Fe2NiPd [Cmmm] was studied in EAM (force field), where its Voigt–Reuss–Hill shear modulus equals 47.46 GPa, its isotropic Young's modulus in the Voigt–Reuss–Hill (VRH) scheme equals 128.7 GPa, its Poisson's ratio (Hill) equals 0.356, its vL (polycrystal) equals 4.801 km s⁻¹, its polycrystalline shear wave velocity equals 2.273 km s⁻¹ and its θD from the mean sound velocity equals 328.0 K.
Within r²SCAN, ordered Hg0.4Zn0.6S0.2Te0.8 [R3m] (remark: doubtful: differences from other cells or methods may come from unequal k-meshes, smearings or other settings) is found to have a lowest zone-center optical phonon frequency (negative if imaginary) of 17.75 cm⁻¹.
Within PBEsol, In2AlP2As [I-4m2] ((001)-plane biaxial strain: -0.8%) (remark: without LO-TO splitting) is found to have an ω_max(Γ) of 399 cm⁻¹.
MgIr2 [Fd-3m] was studied in PBEsol, where its compression modulus equals 212 GPa.
ordered AuIn0.5Ga0.5O2 [P-6m2] was studied in r²SCAN, where its mass per unit volume equals 9.992 g/cc, its average distance from each atom to its closest neighbor equals 2.069 Å, its unit-cell parameter a equals 3.153 Å, its c-axis length equals 24.81 Å and its mean distance between the gold site and the 2 closest atoms equals 2.069 Å.
Hf3S2Se2Te2 [P3m1] was studied in optB88-vdW, where its lowest zone-center optical phonon frequency (negative if imaginary) equals -36.71 cm⁻¹.
diamond (C) ((110)-plane biaxial strain: -2.4%) was studied in MS0, where its cell volume per atom equals 5.4 Å3/atom. Measurements on unstrained C (Fd-3m) find a volume of 5.67 Å³/atom (303 K, diffraction).
Within PBEsol, CsCdGaCl6 [P312] is found to have a lowest zone-center optical phonon frequency (negative if imaginary) of 44.77 cm⁻¹, an average high-frequency dielectric constant of 2.851, a n_avg (long-wavelength limit, mean over directions) of 1.688 and a signed birefringence (nε − nω) of -0.120.
Within Stillinger-Weber (force field), ordered Cd0.5Hg0.5Se [P-4m2] is found to have an E_mix (ref. CdSe and HgSe, both F-43m) of 0.091 meV per atom.
Ga5P2As2Sb [R3m] was studied in r²SCAN, where its cell volume per atom equals 22.9 Å3/atom.
CaY2Au3 [P4/mmm] was studied in LDA, where its electronic density of states near the Fermi level (within about 0.4 eV) equals 0.609 states/eV per atom.
Within BEEF-vdW, Sn2NiF6 [P-3] (remark: without LO-TO splitting) is found to have an ω_max(Γ) of 378 cm⁻¹.
Ta2WCO2 [Amm2] (constrained to the Ta2WCN2 lattice) was studied in HISS+SOC, where its electronic density of states near the Fermi level (within about 0.2 eV) equals 0.362 states/eV per atom.
Within PBEsol, Ba2AuSi [R3m] is found to have a lowest zone-center optical phonon frequency (negative if imaginary) of 56.87 cm⁻¹, an e-ph resistivity at 300 K (I ∥ ab) of 64.73 μΩ cm, a phonon-limited resistivity along the c axis at 300 K of 128.7 μΩ cm, an electron-phonon interaction constant lambda of 0.521 and a mean free path le of conduction electrons at 300 K of 4.205 nm.
Within HSE06, Hf4PtPd [P4/mmm] (uniaxial [001] strain of +2.4%) is found to have a cell volume per atom of 19.6 Å3/atom.
Within HSE06, Cd2AlPN4 [Pmn2_1] is found to have a calculated energy band gap of 2.40 eV.
NiPtPd8Bi2 [C2/m] (at p = 3 GPa) was studied in vdW-DF3-opt2, where its electronic density of states near the Fermi level (within about 0.4 eV) equals 0.873 states/eV per atom.
Within MACE-MPA-0 (machine-learned potential), Zn4SSeTe2 [I-42m] is found to have a compression modulus of 51 GPa.
ordered Hf0.5Ti0.5SiC2 [P3m1] was studied in r²SCAN, where its formation enthalpy equals -0.19 eV/atom.
AuCu2In [P4/mmm] was studied in PBEsol, where its formation enthalpy equals -0.06 eV/atom.
ordered In0.5Al0.25Ga0.25As0.5Sb0.5 [Pm] ((001)-plane biaxial strain: -3%) was studied in LDA, where its cell volume per atom equals 26.7 Å3/atom.
CaHSCl [P63mc] (on the lattice of SrHSCl) was studied in r²SCAN, where its calculated direct band gap equals 4.600 eV.
Within PET-OMat-S (machine-learned potential), Ag2ScGaSSe3 [P1] is found to have a Voigt–Reuss–Hill shear modulus of 11.68 GPa, an isotropic Young's modulus in the Voigt–Reuss–Hill (VRH) scheme of 32.49 GPa, a highest phonon frequency at q = 0 for the cell used in the calculation of 329.6 cm⁻¹, an E_mix (ref. Ag2Ga2SSe3 and Ag2Sc2SSe3, both C2) of 8.090 meV per atom, a Poisson's ratio (Hill) of 0.391 and a vL (polycrystal) of 3.693 km s⁻¹.
Within r²SCAN, Ti5Cu3 [P-4m2] is found to have a formation enthalpy of -0.03 eV/atom.
Within HSE06, hcp Au (uniaxial [11-20] strain of +0.5%) is found to have an electronic density of states near the Fermi level (within about 0.2 eV) of 0.260 states/eV per atom and an average electron speed at the Fermi level of 14.40 10⁵ m/s.
Within r²SCAN, GaAl3AsSb3 [R3m] (+1.5% uniaxial strain along [1-100]) is found to have a lowest zone-center optical phonon frequency (negative if imaginary) of 43.21 cm⁻¹.
Within optB86b-vdW, Ni4AlGe3 [Im-3m] is found to have an electronic density of states near the Fermi level (within about 0.2 eV) of 0.451 states/eV per atom.
Nb2MoPt [P4/mmm] was studied in MACE-MPA-0 (machine-learned potential), where its lowest zone-center optical phonon frequency (negative if imaginary) equals 68.62 cm⁻¹.
Within HSE06, Ga2S5 [I4/m] is found to have a calculated energy band gap of 2.85 eV.
Within CHGNet 0.3.0 (machine-learned potential), Y2In2GaN5 [R-3m] (under biaxial strain of -2.25% in the (10-10) plane, other dimensions fixed) is found to have a lowest zone-center optical phonon frequency (negative if imaginary) of -131.0 cm⁻¹.
BaZnIn3 [I-4m2] was studied in optB86b-vdW, where its electronic density of states near the Fermi level (within about 0.2 eV) equals 0.363 states/eV per atom.
Al3PAsSb [Cm] was studied in PBEsol, where its lowest zone-center optical phonon frequency (negative if imaginary) equals 72.92 cm⁻¹.